Benchmark for Na2B2Se7 (C2/c)

Volume
- calculated, r2SCAN+rVV10: 23.22 Å³/atom
- calculated, DFT (r2SCAN): 24.02 Å³/atom
- expt.: 23.54 Å³/atom (diffraction)